We ran r2SCAN0 on SrAlGaB₂O₇ (space group R3, No. 146) and found that its cell volume per atom is 14.1 Å3/atom. We ran rev-vdW-DF2 on NbS (space group P6̄m2, No. 187) (+2% biaxial strain in the (10-10) plane) and found that its mean density of states in a window of roughly ±0.2 eV centred on EF is 0.663 states/eV per atom, its average vF is 5.497 10⁵ m/s, its strain-induced change in total energy is 13.31 meV atom⁻¹ and its avg. in-plane stress (+ = tension) is 6.560 GPa. We ran DFT (LDA) on Pb₃SnO (space group Pm3̄m, No. 221) (on the lattice of Ca3SnO) (remark: without LO-TO splitting) and found that its maximum zone-center phonon frequency (no LO-TO splitting) is 237 cm^-1. We ran DFT-r2SCAN on MoNi (space group P4/mmm, No. 123) and found that its resistivity–mean free path product in the basal plane is 4.979 10⁻¹⁶ Ω m² and its ρ0λ along c is 7.888 10⁻¹⁶ Ω m². When Cd₃Zn₂STe₄ (space group Imm2, No. 44) is calculated with DFT-PBEsol (remark: without LO-TO splitting), the maximum zone-center phonon frequency (no LO-TO splitting) is 246 cm^-1. We ran DFT-PBEsol on AlInN2 (space group P-4m2) (remark: doubtful) and found that its static k value is 10.9. When HfPtNiZn (space group F4̄3m, No. 216) is calculated with DFT-HSE06, the cell volume per atom is 15.2 Å3/atom. We ran DFT-HSE06 on chalcopyrite AgAlSe₂ (+2% uniaxial strain along [100], other dimensions held) and found that its calculated minimum vertical band gap is 2.260 eV. In experiments on unstrained AgAlSe2 (I-42d), the band gap is 2.55 eV. We ran WC on Be₃ZnS₂Se₂ (space group R3m, No. 160) and found that its hole effective mass (harmonic mean over directions) is 0.423 m0. We ran DFT-r2SCAN on LiLa₂AuO₂Te₂ (space group P4̄m2, No. 115) (remark: doubtful: two programs disagree under PBEsol) and found that its me* is 3.02 m0. When B7P2Bi3Sb2 (space group R3m) (at 7.5 GPa) is calculated with DFT-r2SCAN (remark: without LO-TO splitting), the maximum zone-center phonon frequency (no LO-TO splitting) is 801 cm^-1. When B₇PSb₆ (space group I4̄m2, No. 119) is calculated with DFT-PBEsol, the formation energy from the elements is 0.31 eV atom⁻¹. We ran TM on cubic Mn₂RuSn (space group F4̄3m, No. 216) and found that its mean density of states in a window of roughly ±0.2 eV centred on EF is 0.951 states/eV per atom, its average vF is 2.162 10⁵ m/s, its spin polarization near the Fermi level is -48.73 % and its largest single-site spin moment (m_max) is 3.453 Bohr magnetons. We ran OFR2 on YNi₂Si₂ (space group I4/mmm, No. 139) (+2% biaxial strain in the (110) plane) and found that its mean density of states in a window of roughly ±0.2 eV centred on EF is 0.654 states/eV per atom, its strain-induced change in total energy is 8.252 meV atom⁻¹ and its avg. in-plane stress (+ = tension) is 4.417 GPa. We ran DFT-HSE06 on Ca₂Pd₃Ga (space group R3̄m, No. 166) (remark: without LO-TO splitting) and found that its maximum zone-center phonon frequency (no LO-TO splitting) is 230 cm^-1. When VTaNbC₃ (space group P3̄m1, No. 164) is calculated with DFT-HSE06, the second-order elastic constant C33 is 606.4 GPa, the second-order elastic constant C44 is 264.2 GPa, the Poisson's ratio νH in the Hill approximation is 0.217, the longitudinal acoustic velocity (polycrystalline average) is 8.165 km s⁻¹, the vt (polycrystal) is 4.910 km s⁻¹ and the ΘD (elastic) is 743.6 K. When Cs₂TlInBr₄ (space group P2/m, No. 10) is calculated with DFT-PBEsol, the cell volume per atom is 40.3 Å3/atom. When Zr₂TaNbGe₂ (space group Immm, No. 71) (+3% biaxial strain in the (001) plane) is calculated with r2SCAN+SOC, the cell volume per atom is 19.4 Å3/atom. We ran SCAN+rVV10 on ordered AgGe₀.₅Sn₀.₅ (space group P4/mmm, No. 123) and found that its formation energy from the elements is 0.17 eV atom⁻¹. When LaPbSbO₆ (space group P312, No. 149) (-1% biaxial strain in the (11-20) plane) is calculated with DFT-r2SCAN, the strain-induced change in total energy is 1.566 meV atom⁻¹ and the avg. in-plane stress (+ = tension) is -1.691 GPa. When TlSeS (space group P21/c) is calculated with DFT-r2SCAN (remark: without LO-TO splitting), the maximum zone-center phonon frequency (no LO-TO splitting) is 315 cm^-1. We ran DFT-PBEsol on HgIn2Te3Se (space group Cm) and found that its me* is 0.07 m0. We ran DFT-r2SCAN on IrC2 (space group Immm) and found that its mean density of states in a window of roughly ±0.4 eV centred on EF is 0.335 states/eV per atom and its frequency of the highest optical mode at Γ in the computed cell is 1509 cm^-1. We ran DFT-r2SCAN on BaAl₂B₂O₇ (space group R32, No. 155) and found that its calculated density is 3.022 g cm⁻³, its nearest-neighbor distance averaged over all atoms is 1.562 angstrom, its unit-cell edge length a is 5.022 angstrom, its c-axis lattice parameter is 24.52 angstrom and its mean Al–neighbor distance (4 nearest neighbors) is 1.746 angstrom. In the lab, BaAl2B2O7 (R32) shows a = 5.001, c = 24.387 Å (single crystal). We ran DFT-r2SCAN on AgNaCdSiS₄ (space group I4̄, No. 82) and found that its lowest Γ-point phonon frequency excluding acoustic modes (imaginary reported as negative) is 42.32 cm^-1, its mean electronic dielectric constant ε∞ is 4.836, its direction-averaged n(0) is 2.199 and its ne − no is -0.029. When V₂O₅ (space group P1̄, No. 2) (+1% uniaxial strain along [100]) is calculated with rVV10, the lattice constant b is 6.610 angstrom, the c-axis lattice parameter is 6.716 angstrom, the calculated density is 3.250 g cm⁻³, the nearest-neighbor distance averaged over all atoms is 1.685 angstrom, the maximum first-shell O–neighbour separation r_max is 2.023 angstrom and the mean transverse strain ε_trans is -0.140 %. Measurements on unstrained V2O5 (Pmmn) find a density of 3.4 g/cm³ (given as relative density). We ran SG4 on CoPtSe₄ (space group P2/m, No. 10) (-1.5% uniaxial strain along [010]) and found that its mean density of states in a window of roughly ±0.2 eV centred on EF is 0.367 states/eV per atom. We ran DFT-PBEsol on KF (space group P6₃/mmc, No. 194) and found that its lowest Γ-point phonon frequency excluding acoustic modes (imaginary reported as negative) is 91.37 cm^-1. When NaCd₂ScSe₃S (space group Cm, No. 8) is calculated with DFT-PBEsol, the cell volume per atom is 27.9 Å3/atom. When Al₂B₃N₅ (space group R3m, No. 160) (at 20 GPa) is calculated with vdW-DF2, the cell volume per atom is 7.6 Å3/atom. When BaSe2S (space group P-421m) (-3% uniaxial strain along [100]) is calculated with DFT-r2SCAN (remark: without LO-TO splitting), the maximum zone-center phonon frequency (no LO-TO splitting) is 368 cm^-1. When Mg2LaCuP3 (space group P63/mmc) is calculated with PET-MAD-S 1.6 (machine-learned potential), the second-order elastic constant C44 is 16.83 GPa, the Poisson's ratio νH in the Hill approximation is 0.317, the longitudinal acoustic velocity (polycrystalline average) is 5.224 km s⁻¹, the vt (polycrystal) is 2.707 km s⁻¹ and the ΘD (elastic) is 321.5 K.